With vdW-DF2, we obtain for FePt2Pd6 (C2/m, No. 12) (+4.5% shear strain between [001] and [010]) a calculated Eg of 0.00 eV.

When HfS2 (P-3m1) is measured, the band gap is 2.0 eV (1T layered). With r2SCAN, we obtain for CdI2-type hafnium disulfide a calculated Eg of 1.26 eV.

Calculations on C6H6O7 (P212121, No. 19) with DD-r2SCANH yield a calculated Eg of 9.06 eV.

Calculations on Rb2PdH6 (Fm-3m, No. 225) with PBEsol0 yield a calculated Eg of 5.18 eV.

Calculations on Na3SbTe4 (C2/m, No. 12) (on the lattice of Ag3SbTe4) with r2SCAN yield a calculated Eg of 0.00 eV.

With evGW@r2SCAN, we obtain for Mg4SeSTe2 (P1) a calculated Eg of 3.71 eV.

Calculations on LaZn4Ga2 (Cmmm, No. 65) (at 5 GPa) with PBEsol+SOC yield a calculated Eg of 0.00 eV.

With r2SCANh, we obtain for LiGeBiSe3 (P3m1, No. 156) (P3m1 order with 50% unlike pairs) a calculated Eg of 1.73 eV.

With v2-sregTM, we obtain for CrWF6 (R-3) (remark: doubtful: a missing or small moment may come from starting with too little spin, or none) a calculated Eg of 0.00 eV.

With HSE12s, we obtain for WPd6Au2 (C2/m, No. 12) a calculated Eg of 0.00 eV.

With r2SCAN, we obtain for La2Ni4CuSi3 (P-4m2) (-1.5% biaxial strain in the (110) plane) a calculated Eg of 0.00 eV.

With PBE0@PBE, we obtain for AgBi2S3Cl (P21/m, No. 11) (-1% biaxial strain in the (001) plane) a calculated Eg of 2.17 eV.

With PBEsol+U, we obtain for Tl2PbMo2O8 (R-3m) a calculated Eg of 3.43 eV.

Calculations on Hg2Be4Se3Te3 (P3m1, No. 156) with HSE06 yield a calculated Eg of 0.60 eV.

Calculations on MgCdPt3Si (R3m, No. 160) with HSE06 yield a calculated Eg of 0.00 eV.

Calculations on Pb4SnSe5 (R-3m) (at 1.5 GPa) with r2SCAN yield a calculated Eg of 0.32 eV.

With PBE0, we obtain for TiSi2O6 (C2, No. 5) a calculated Eg of 6.93 eV.

Calculations on ordered Sn0.5Ge0.5C2 (P-3m1, No. 164) with HSE06 yield a calculated Eg of 0.00 eV.

Calculations on Cs2CdZnF6 (P4/mmm, No. 123) (P4/mmm order with 33% unlike pairs) with HSE06 yield a calculated Eg of 5.48 eV.

Calculations on TaCoNi2 (Amm2, No. 38) (+1.5% biaxial strain in the (001) plane) with PBEsol yield a calculated Eg of 0.00 eV.

Calculations on magnesium tetraboride (Pnma, No. 62) (+1.2% biaxial strain in the (100) plane) with M06-HF yield a calculated Eg of 4.00 eV.

With SCAN, we obtain for LiNbIrAl (P-43m) a calculated Eg of 0.00 eV.

Calculations on AuCl3 (P21/c) (+4.5% shear strain between [001] and [010]) with evGW@r2SCAN yield a calculated Eg of 3.91 eV.

With HISS, we obtain for Hf4VC2N3 (I4mm, No. 107) a calculated Eg of 0.00 eV.